Simulation summary

| crystal | symmetry | system | observed | theory | remark | result |
|---|---|---|---|---|---|---|
| (112̄0)-oriented VSiC₂ surface | P3m1, trigonal | t_film = 7.8 Å | - | DFT-PBE | - | surface energy σ 2.17 J/m2 |
| NiPd₂Sb₄ | Cm, monoclinic | - | - | WC | - | volume per atom 20.7 Å^3/atom |
| (100)-oriented TiWO₄ surface | I4̄m2, tetragonal | t_film = 7.8 Å | - | optB86b-vdW+U | doubtful | workfunction 3.80 eV |
| (100)-oriented lithium metagermanate surface | Cmc2₁, orthorhombic | t_film = 4.8 Å | bulk Li2GeO3 (Cmc21): optical gap 6.0 eV | HSE06@PBE | - | theoretical minimum direct energy gap 5.514 eV |
| MnZnSe2 | P-3m1 | (10-10) surface, 9.8 Å film | - | DFT (LDA) | - | workfunction 5.04 eV |
| β-FeB | Pnma | (001) surface, 7.9 Å film | - | DFT-PBE | - | electronic density of states near the Fermi level (within about 0.2 eV) 0.647 states/eV per atom; spin polarization around the Fermi energy -38.67 %; largest atomic spin magnetic moment 1.902 Bohr magnetons |
| (101̄0)-oriented palladium(II) selenide surface | P6₃/mmc, hexagonal | t_film = 13.3 Å | - | DFT (LDA) | - | electronic density of states near the Fermi level (within about 0.2 eV) 0.537 states/eV per atom |
| ordered AlSb₀.₂₅As₀.₇₅ | P4̄3m, cubic | - | - | B3PW91 | - | theoretical energy band gap 1.91 eV |
| Pb₆SSe₅ | C2/m, monoclinic | - | - | DFT-PBE | - | minimum atomic pair distance r_min 3.036 Å |
| m-tantalum trisulfide | - | Se dopant on a S site (SeS) (site 6 of 9), site fraction 1/36 | - | DFT (r2SCAN) | doubtful: it includes the strain energy of another functional's geometry | substitutional energy 0.49 eV |
| Ca₂HgSn | I4/mmm, tetragonal | - | - | PET-MAD-S 1.6 (machine-learned potential) | - | ω_max(Γ) of the simulation cell 222.6 1/cm |
| D022 TaAl3 | I4/mmm | (100) surface, 7.7 Å film | - | DFT-PBE | - | avg. NN distance r_NN 2.713 Å; slab thickness d between the centres of the outermost atoms 5.885 Å; minimum atomic pair distance r_min 2.678 Å |